{"compound": "monoclinic BaCO3", "space_group": "P21/m", "system": "at 8 GPa", "method": "LC-ωPBE+SOC", "calculated Eg^dir [eV]": 12.51}
{"compound": "In5GaP5As", "space_group": "P3m1, trigonal", "method": "HSE06 hybrid DFT", "calculated Eg^dir [eV]": 0.949}
{"compound": "HfSnO4", "space_group": "Cmmm, orthorhombic", "system": "at 2.5 GPa", "method": "HSE06 hybrid DFT", "calculated Eg^dir [eV]": 4.263}
{"compound": "Sr2ZnO3", "space_group": "Pnma, orthorhombic", "system": "+1% biaxial strain in the (100) plane", "method": "BLYP", "calculated Eg^dir [eV]": 2.769}
{"compound": "spinel ZnGa2O4", "space_group": "Fd-3m", "method": "HSE06 hybrid DFT", "calculated Eg^dir [eV]": 4.548}
{"compound": "open-framework elemental silicon (Si24)", "system": "-0.5% biaxial strain in the (010) plane", "method": "mBJ", "calculated Eg^dir [eV]": 1.200, "measured": "unstrained Si (Cmcm): smallest direct gap 1.51 eV (single crystal, optical absorption)"}
{"compound": "SnPtS2Te2", "space_group": "P2/m, monoclinic", "method": "HSE06+D3(BJ)", "calculated Eg^dir [eV]": 0.361, "G_Hill [GPa]": 26.49, "VRH Young's modulus [GPa]": 66.66, "νH": 0.258, "longitudinal sound velocity vl (polycrystalline) [km/s]": 3.321, "shear sound speed (polycrystalline) [km/s]": 1.896}
{"compound": "ordered CuGa0.5Al0.5O2", "space_group": "P-3m1, trigonal", "system": "at 4 GPa", "method": "HSEsol", "calculated Eg^dir [eV]": 3.814}
{"compound": "ScAuF4", "space_group": "P4/mmm, tetragonal", "method": "MS-PBEl", "calculated Eg^dir [eV]": 1.164}
{"compound": "S", "space_group": "Cmcm", "system": "at 6 GPa", "method": "r2SCAN meta-GGA", "calculated Eg^dir [eV]": 1.133}
{"compound": "ordered CdBeS1.5Se0.5", "space_group": "R3m, rhombohedral", "method": "sX-LDA", "calculated Eg^dir [eV]": 2.231}
{"compound": "BeCdGeS3O", "space_group": "P1, triclinic", "method": "HLE17", "calculated Eg^dir [eV]": 2.635}
{"compound": "MgCdZnSe3", "space_group": "R3m", "system": "on the lattice of MgCdZnS3", "method": "HISS", "calculated Eg^dir [eV]": 2.978}
{"compound": "Cs4BiAsSb4", "space_group": "Fmm2, orthorhombic", "method": "TPSSh", "calculated Eg^dir [eV]": 0.850}
{"compound": "K2Li2ZrTe4", "space_group": "C222, orthorhombic", "method": "HSE06 hybrid DFT", "calculated Eg^dir [eV]": 2.184}
{"compound": "ScBiO2I2", "space_group": "P4mm", "method": "HSE06+D3(BJ)", "calculated Eg^dir [eV]": 3.346, "G_Hill [GPa]": 24.97, "VRH Young's modulus [GPa]": 63.36, "C11 [GPa]": 141.4, "C12 [GPa]": 43.77, "C13 [GPa]": 18.01}
{"compound": "Be3Hg2ZnS6", "space_group": "P3m1, trigonal", "method": "MS0", "calculated Eg^dir [eV]": 0.635}
{"compound": "BaSr2Te3", "space_group": "P-3m1, trigonal", "method": "DFT-LDA", "calculated Eg^dir [eV]": 1.945}
{"compound": "pyrite-type tin(IV) oxide", "space_group": "Pa-3, cubic", "system": "+1% uniaxial strain along [111], other dimensions held", "method": "DD-RSH-CAM", "calculated Eg^dir [eV]": 3.671, "measured": "unstrained SnO2 (rutile, P42/mnm): band gap 3.5 eV"}
{"compound": "NaBeSb", "space_group": "P4/nmm, tetragonal", "method": "r2SCAN meta-GGA", "calculated Eg^dir [eV]": 0.683}
{"compound": "ordered Mg0.5Zn0.5O", "space_group": "P4/nmm, tetragonal", "system": "-3% biaxial strain in the (001) plane", "method": "PBEsol+U", "calculated Eg^dir [eV]": 3.205, "measured": "Mg0.5Zn0.5O (alloy, P63mc): band gap 4.5 eV (film)"}
{"compound": "Zn3S2Se", "space_group": "I-4m2, tetragonal", "system": "-1.5% biaxial strain in the (100) plane", "method": "mBJ", "calculated Eg^dir [eV]": 3.296}
{"compound": "Rb2SBr4", "space_group": "I4/mmm, tetragonal", "method": "evGW0@PBEsol", "calculated Eg^dir [eV]": 4.531}
{"compound": "InAl4As3Bi2", "space_group": "Imm2, orthorhombic", "method": "LAK", "calculated Eg^dir [eV]": 0.743}
{"compound": "B3 zinc monoxide", "system": "-1.6% biaxial strain in the (110) plane", "method": "r²SCAN0", "calculated Eg^dir [eV]": 3.384, "measured": "unstrained ZnO (zinc blende, F-43m): band gap 3.27 eV"}
{"compound": "Mg2CdO3", "space_group": "Immm, orthorhombic", "method": "HSE06 hybrid DFT", "calculated Eg^dir [eV]": 2.060}
{"compound": "ordered In0.25Al0.75N", "space_group": "P3m1, trigonal", "system": "+2.4% biaxial strain in the (0001) plane", "method": "HSEsol", "calculated Eg^dir [eV]": 2.658}
{"compound": "CsRbTl2Hg2S4", "space_group": "P2", "system": "-0.5% biaxial strain in the (001) plane", "method": "r2SCAN meta-GGA", "calculated Eg^dir [eV]": 1.856}
{"compound": "ordered AlP0.5Sb0.5", "space_group": "R3m, rhombohedral", "system": "+2.25% uniaxial strain along [0001]", "method": "optB88-vdW", "calculated Eg^dir [eV]": 0.412}
{"compound": "ordered MgZnSn0.5Si0.5O4", "space_group": "C2/m, monoclinic", "method": "HSE06 hybrid DFT", "calculated Eg^dir [eV]": 4.412}
{"compound": "GaAl2P2As", "space_group": "P3m1", "system": "+2.25% biaxial strain in the (0001) plane, other dimensions held", "method": "HSE06 hybrid DFT", "calculated Eg^dir [eV]": 2.147}
{"compound": "Pb3SnO6", "space_group": "R-3", "method": "v2-sregTM", "calculated Eg^dir [eV]": 1.600}